First-principles data

[r2SCAN0] NaPt2S3 (#166), cell parameters taken from NaPt2Se3: calculated band gap E_g = 2.69 eV
[HSE06] Mg3CdO4 (#156): calculated band gap E_g = 2.61 eV
[AM05] YScCTe (#164): calculated band gap E_g = 0.00 eV
[B1WC] ScZrTaO6 (#102), (001) biaxial strain, ε = -2.4%: calculated band gap E_g = 4.88 eV
[HISS] AuAg2Zn (#123): calculated band gap E_g = 0.00 eV
[PBEsol] TlNaCu2Se2 (P-3m1) (remark: doubtful: the gap is so narrow that the bands may be crossed or inverted): calculated band gap E_g = 0.08 eV
[HSE06] 2H-tungsten(IV) telluride (#194), uniaxial [0001] strain of +2%, laterally clamped: calculated band gap E_g = 1.29 eV [expt.: WTe2 (6-layer polytype, Pmn21): band gap 0.03 eV (film, doped, 2 layers, 10 K, ARPES)]
[BEEF-vdW] Sc2InAlN4 (#99): calculated band gap E_g = 0.36 eV
[HSE06] Rb2InBiI6 (#146): calculated band gap E_g = 1.64 eV
[HSE06] CrN2 (P-6m2): calculated band gap E_g = 0.76 eV
[SCAN+rVV10] GeTe (germanium(II) telluride) (#63): calculated band gap E_g = 0.00 eV [expt.: GeTe (distorted rock salt, R3m): band gap 0.6 eV]
[HSEsol+SOC] PdAuNiIn (#47): calculated band gap E_g = 0.00 eV